First-principles data

## YCu2Ga3 in P6/mmm
r2SCAN+rVV10 results
atomic volume: 15.9 Å^3/atom

## γ-orthorhombic boron, substitutional Pd dopant
the study of a defect (r2SCAN, against HSE06's band edges) results
ΔEf of the defect at midgap under optimal growth conditions for its formation: 2.95 eV

## PrNi2P2 in I4/mmm, (001) surface, no spin
DFT (r2SCAN) results
workfunction: 2.14 eV

## CuAu II, (001)-oriented surface, sites: 1
RPA, on RPBE's structures results
adsorption energy of CO in the random phase approximation: -0.49 eV

## ErTl7 in P4/mmm, spin polarization neglected
r2SCAN+rVV10 results
calculated density: 12.18 g/cc
D(EF): 0.447 per eV per atom

## HfZr3O8 in P1
DFT (r2SCAN) results
bulk elastic modulus: 193 GPa

## Sr2Fe2OSe2F2 in I4/mmm, Si interstitial
DFT (r2SCAN) results
effective volume of one added silicon atom: 38.3 Å^3
difference in total cell magnetic moment (with minus without one interstitial Si atom): 0.00 μB

## CrTiTaO6 in P4_2nm
r2SCAN+U results
bulk elastic modulus: 235 GPa

## Cd5ZnO6 in C2/m, (10-1) surface
DFT (r2SCAN) results
specific surface energy: 0.74 J/m²

## GeAs2Se4 in R-3m, (0001)-oriented surface
r2SCAN+rVV10 results
VBM depth below vacuum: 5.37 eV

## Ruddlesden-Popper SrLa2Al2O7
hybrid DFT (HSE06) results
smallest HSE06 direct gap between the first and second conduction bands near the band edge (up to 5 eV): 1.68 eV

## Zr2Ga in I4/mcm
DFT (r2SCAN) results
total magnetic moment per atom: 0.00 Bohr magnetons per atom

## Sr4Bi2O in I4mm, (110) surface
the study of adsorption in HSE06 (starting from r2SCAN+rVV10's structures) results
remark: at this coverage
hybrid-DFT (HSE06) adsorption energy for *H: 0.47 eV

## CuHgInTe3 in Cc, carriers: holes
HSE06 with spin-orbit coupling where it matters, averaged at 300 K, over all directions results
average effective mass of holes with the HSE06 hybrid functional: 0.38 mₑ

## copper selenite in P-1
DFT (r2SCAN) results
atomic volume: 13.5 Å^3/atom
lab value: volume 13.20 Å³/atom (diffraction)

## Sc3SiN2 in P6_3/mmc
DFT (r2SCAN) results
bulk elastic modulus: 153 GPa

## BiCuTe2 in Pnma, (015)-oriented surface
r2SCAN+rVV10 results
specific surface energy: 0.39 J/m²

## LaCuSe2 in P21/c
r2SCAN+rVV10 results
shear modulus G: 35 GPa
Young's modulus: 88 GPa

## zirconium silicon sulfide in P4/nmm
DFT-PBEsol results
bulk elastic modulus: 141 GPa
lab value: bulk modulus 141 GPa (tetragonal PbFCl-type, high-pressure synchrotron XRD)

## SnTaS2 in P6_3/mmc
r2SCAN+rVV10 results
total magnetic moment per atom: 0.00 Bohr magnetons per atom

## Cu7V6O19 in P-1
r2SCAN+U results
ΔEf: -1.75 eV per atom

## Ga2GeSe in I-42d
the study of doping limits (r2SCAN, against HSE06's band edges) results
n-type doping limit (E_CBM − EF): 0.14 eV
p-type Fermi-level pinning energy above the valence-band maximum: 0.14 eV
higher of the two doping limits, each measured into the gap from its band edge: 0.14 eV

## Tl2CdCl8 in C2/m
r2SCAN+rVV10 results
total magnetic moment per atom: 0.00 Bohr magnetons per atom

## MgSnF4 in C2
hybrid DFT (HSE06) results
theoretical smallest valence-to-conduction band separation at the same k-point: 4.49 eV